DFT results

At the HSE06 level, orthorhombic Ge₇C (#25) (+3% (010) biaxial strain, out-of-plane dimension fixed) shows a density of states within about 0.2 eV of the Fermi level of 0.022 states/eV per atom.

According to PET-OMat-S (machine-learned potential), β-Sn (#141) (uniaxial strain ε = +1.2% along [001]) has an energy relative to the unstrained cell of 1.061 meV/atom and a uniaxial stress, positive in tension of 0.955 GPa.

At the PBEsol level, trigonal Bi₂O₃ (#159) (-3.6% (0001) biaxial strain) shows a strain normal to the (0001) plane of 0.997 %.

At the LDA level, monoclinic GaCd₂AgSe₄ (#6) shows a volume of 25.8 Å³/atom.

According to HSE06, cubic Cu₆LuS₈ (#225) has an energy of formation of -0.38 eV/atom.

At the HSE06 level, rhombohedral Ni₅Ba₆O₁₅ (#155) (+2% (101̄0) biaxial strain, out-of-plane dimension fixed) shows a net moment of 0.08 μB/atom.

At the LDA level, Al4B2N4AsP (Cm) (on the lattice of Ga4B2N4AsP) shows a computed smallest direct gap of 1.191 eV.

According to HISS, monoclinic ReTa₄Te₁₀ (#8) (-2% (001) biaxial strain) has a computed band gap of 0.00 eV.

At the HSE06 level, cubic GaYCl₆ (#225) shows a computed band gap of 3.71 eV.

At the PBEsol level, MnFe3Ni12 (P4/mmm) shows a transverse speed of sound in a polycrystal of 3.514 km/s and an elastic Debye temperature of 529.9 K.

According to HSE06, SnSiC4As8 (P-43m) has a computed band gap of 0.00 eV.

At the rVV10 level, monoclinic C₄H₁₀N₄O₂ (#14) (remark: doubtful) shows a mean electron mass of 2.73 m_e.

At the HSE06 level, monoclinic In₂K₂S₃Te (#5) shows a computed smallest direct gap of 2.796 eV and a hole mass (harmonic mean over directions) of 0.838 m_e.

At the PBEsol level, cubic GaAu₂Mg (#225) shows a volume of 16.8 Å³/atom. In the lab, GaAu2Mg (P63/mmc) shows a volume of 17.91 Å³/atom (297 K, diffraction).

According to HSE06+D3, triclinic C₆H₆In₂F₂Se₄ (#2) (at 1 GPa) (remark: doubtful) has a hole mass (harmonic mean over directions) of 2.563 m_e.

At the PET-MAD-S 1.6 (machine-learned potential) level, orthorhombic Pb₂Mg₂CsAs₃ (#47) (remark: without LO-TO splitting) shows a top optical phonon of 259 cm-1.

At the r2SCAN level, PbSnO3 (Fd-3m) shows a volume of 15.0 Å³/atom. As measured, it has a volume of 15.39 Å³/atom (diffraction).

At the GFN1-xTB (tight binding) level, cubic Pd₇Ge (#225) (+1.2% (001) biaxial strain) shows an energy relative to the unstrained cell of 0.167 meV/atom and a mean in-plane stress, positive in tension of 0.435 GPa.

According to r²SCAN+D3(BJ), trigonal PtZrSe₂Te₂ (#164) has an energy of formation of -0.98 eV/atom.

According to PBEsol+D3(BJ), rhombohedral Ga₂SeS (#160) (R3m ordering, 50% unlike pairs) (remark: doubtful: it includes the strain energy of another functional's geometry) has an energy of formation of -0.60 eV/atom.

According to MGGAC, rhombohedral Sn₅STe₄ (#160) (+1% (112̄0) biaxial strain) (remark: doubtful: the gap is so narrow that the bands may be crossed or inverted) has a computed smallest direct gap of 0.163 eV.

According to PBEsol, monoclinic PdHfZr₂Si₄ (#6) (uniaxial strain ε = +2.4% along [100]) has a density of states within about 0.2 eV of the Fermi level of 0.371 states/eV per atom, an energy relative to the unstrained cell of -0.103 meV/atom and a uniaxial stress, positive in tension of -0.066 GPa.

According to PBEsol, rhombohedral Hg₄Mg₃Se₂Te₅ (#160) (uniaxial strain ε = -1.6% along [0001]) has a volume of 31.8 Å³/atom.

At the LDA level, cubic Fe₅Hf (#216) (-2% (001) biaxial strain) shows a net moment of 1.46 μB/atom.

According to r2SCAN, trigonal Ga₄In₃BSb₈ (#156) (uniaxial strain ε = -2.4% along [112̄0]) has a volume of 29.5 Å³/atom.

At the PBEsol level, Sc2VAsO8 (I-4) (-1% uniaxial strain along [001]) shows a volume of 10.2 Å³/atom.

According to r2SCAN, orthorhombic ZnPt₆Nb (#65) has a volume of 15.2 Å³/atom.

At the evGW0@r²SCAN level, orthorhombic TaGaO₄ (#18) shows a computed band gap of 4.76 eV. Experimentally, TaGaO4 (P2/c) has a band gap of 4.61 eV (powder, diffuse reflectance).

According to PBEsol+SOC, PtPd3 (Cmmm) has a density of states within about 0.2 eV of the Fermi level of 1.824 states/eV per atom.

According to PBEsol, trigonal CdHgMgS₃ (#156) has a density of 4.947 g/cm³, a mean distance to the nearest neighbour of 2.491 Å, a lattice constant a of 4.104 Å, a lattice constant c of 9.975 Å and a mean distance from the Cd site to its 4 nearest neighbours of 2.521 Å.

According to LDA, SrIn (R-3m) (started as CuPt type) (remark: doubtful: it includes the strain energy of another functional's geometry) has an energy relative to the R-3m structure of 136.5 meV/atom.

According to optB88-vdW, rhombohedral C₅As₄ (#161) has an energy of formation of 1.36 eV/atom.